Computed values

compound & symmetry & theory & cell volume per atom [A^3/atom] & experiment \\
\hline
CdBaSiS$_4$ & No. 40 & r2SCAN & 26.3 & - \\
MoReSi$_3$ (molybdenum rhenium silicide) & No. 129 & r2SCAN & 13.3 & - \\
CaGe & Cmcm & r2SCAN & 24.6 & - \\
Ca3Ni8Ag & Cm & r2SCAN & 14.9 & - \\
Li8HgCd3Cl16 & P2/m & r²SCAN+rVV10 & 21.2 & - \\
YCoSn & Pnma & r2SCAN & 21.1 & - \\
CsFeF$_4$ (cesium iron fluoride) & No. 123 & r2SCAN & 16.8 & - \\
BaIr2As2 & I4/mmm & r2SCAN & 21.5 & - \\
Y$_2$Mo$_4$Al$_3$B$_6$ (yttrium molybdenum aluminum boride) & No. 166 & r²SCAN+rVV10 & 12.9 & - \\
tantalum diarsenide & No. 12 & r²SCAN+rVV10 & 17.9 & - \\
thallium(I) phosphate & No. 44 & r2SCAN & 18.4 & - \\
rosiaite-type strontium metaantimonate & - & r²SCAN+rVV10 & 14.3 & volume = 14.35 Å³/atom (294 K, diffraction) \\
SnICl & No. 62 & r²SCAN+rVV10 & 31.6 & - \\
Nd$_4$Ru$_3$OsSi$_4$ (neodymium ruthenium osmium silicide) & No. 115 & r2SCAN & 20.6 & - \\
Mg$_8$B$_5$N$_{10}$I & No. 74 & r2SCAN & 14.7 & volume = 14.76 Å³/atom (diffraction) \\
Ag$_2$BiTaO$_6$ (silver bismuth tantalum oxide) & No. 148 & r²SCAN+rVV10 & 12.6 & - \\
ThNF & R-3m & r2SCAN & 15.7 & - \\
AuMoS$_2$ (gold molybdenum sulfide) & No. 187 & PBE & 17.6 & - \\
RbCaAs (rubidium calcium arsenide) & No. 129 & r²SCAN+rVV10 & 34.4 & - \\
Ca$_3$Au intermetallic & No. 62 & PBE & 33.1 & volume = 33.03 Å³/atom (diffraction) \\
La2RhGa & Amm2 & r2SCAN & 25.8 & - \\
SmIrSb & Pnma & r2SCAN & 21.9 & - \\
Cu$_2$ZrSn intermetallic & No. 194 & r2SCAN & 16.8 & - \\
TlGaO$_2$ (thallium gallium oxide) & No. 155 & r2SCAN & 15.6 & - \\